| crystal | space group | system | theory | remark | result | experiment |
|---|---|---|---|---|---|---|
| RuCo3Si4 | R3, No. 146 | -1% biaxial strain in the (0001) plane | DFT-PBEsol | - | lattice constant a 6.255 Å; lattice constant c 7.860 Å; density 7.298 g/cm³; mean distance to the nearest neighbour 2.302 Å; shortest distance from Ru to its first shell of neighbours 2.356 Å; longest distance from Ru to its first shell of neighbours 2.773 Å | - |
| antifluorite K2Te | - | +2.25% shear strain between [001] and [110] | DFT (LDA) | - | energy relative to the unstrained cell 0.462 meV/atom; shear stress 0.165 GPa | - |
| Ta3VO10 | Pm | +1.2% biaxial strain in the (001) plane | PET-OMat-S (machine-learned potential) | - | volume 13.9 Å³/atom | - |
| ScBi2FeO6 | R3, No. 146 | - | DFT-PBEsol | not the ground state; doubtful | hole mass (harmonic mean over directions) 3.062 m_e | - |
| WMo2S4TeSe | - | ultrathin sheet | DFT-PBEsol | - | lattice constant a 3.225 Å; lattice constant b 16.62 Å; mean distance to the nearest neighbour 2.435 Å; height between the outermost atoms 3.700 Å; shortest distance from Mo to its first shell of neighbours 2.377 Å; longest distance from Mo to its first shell of neighbours 2.706 Å | - |
| SnAsSe3 | - | ultrathin sheet, +2.4% uniaxial strain in its plane, at right angles to a shortest lattice vector | HSE03 | doubtful: the k-points may have missed a band edge, or a crossing of bands | calculated band gap 0.97 eV | - |
| FeNi3 | Pmmm | - | DFT-PBEsol | - | net moment 1.09 μB/atom | FeNi3 (Pm-3m): saturation moment per atom = 1.183 μB (magnetic induction) |
| VMoCo2Si2 | Pmn21, No. 31 | -1.5% biaxial strain in the (001) plane | PET-MAD-S 1.6 (machine-learned potential) | - | volume 11.8 Å³/atom | - |
| Hf2NbTi5Si8 | Pmm2, No. 25 | -1.2% biaxial strain in the (010) plane | DFT-PBEsol | - | volume 15.1 Å³/atom | - |
| Pb2Ir2O5 | P4/mmm, No. 123 | - | MACE-MPA-0 (machine-learned potential) | - | volume 14.0 Å³/atom | - |
| Si4GeC3 | P-43m, No. 215 | +2% uniaxial strain along [111], other dimensions held | DFT-PBE | - | energy relative to the unstrained cell 5.083 meV/atom; uniaxial stress, positive in tension 6.351 GPa | - |
| NaYGe2O6 | P4/mmm, No. 123 | at 8 GPa | revPBE | - | mean electron mass 0.24 m_e | - |